Computed values

crystal, symmetry, case, experiment, theory, remark, highest Γ-point phonon frequency [1/cm]
Nb3Mo3RuRh, "Pmm2, #25", -, -, PET-OMat-S (machine-learned potential), without LO-TO splitting, 320
Ti3Ir2NiAl3, P-62m, +4.5% biaxial strain in the (0001) plane, -, r²SCAN, without LO-TO splitting, 329
B2Al4N5As, "P3m1, #156", -, -, PET-OMAD-S (machine-learned potential), without LO-TO splitting, 1091
In7P2As3Sb2, "R3m, #160", -, -, PET-MAD-S 1.6 (machine-learned potential), without LO-TO splitting, 316
Sr3As2, "P-3m1, #164", -, -, PET-MAD-S 1.6 (machine-learned potential), doubtful: it relaxed to a cell whose proportions differ from the given one's by over 8%; without LO-TO splitting, 169
Sr2HfPtO6, "C2/m, #12", -, -, GGA-PBEsol, without LO-TO splitting, 804
Ag2GeS2Te, "Imm2, #44", -, -, GGA-PBEsol, without LO-TO splitting, 380
alpha-GeSe, Pnma, -0.5% biaxial strain in the (001) plane, "unstrained GeSe (gamma, hexagonal layered, P63mc): highest zone-centre phonon 269 cm⁻¹ (Raman spectroscopy)", r2SCAN+rVV10, without LO-TO splitting, 237
Cu2Al2SeS3, C2, -, -, HISS, without LO-TO splitting, 451
V4CrFe, "P4/mmm, #123", -, -, PET-OMat-S (machine-learned potential), without LO-TO splitting, 326
K3AuO2, "Ibam, #72", same cell size and shape as K3AgO2, -, SevenNet-l3i5 (machine-learned potential), without LO-TO splitting, 395
Ba3In2O5Se, "P4/mmm, #123", -, -, GGA-PBEsol, without LO-TO splitting, 674
Cd4Hg3S6Se, "R3m, #160", under 2 GPa, -, Stillinger-Weber (force field), without LO-TO splitting, 386
MgNbVO2F8, Cm, -, -, r2SCAN+D3(BJ), without LO-TO splitting, 1123
In4GaP5, "I-4, #82", -3% uniaxial deformation along [100], -, HSE, without LO-TO splitting, 363
HfSnS2Se2, "Cm, #8", -4.5% uniaxial deformation along [001], -, rVV10, without LO-TO splitting, 306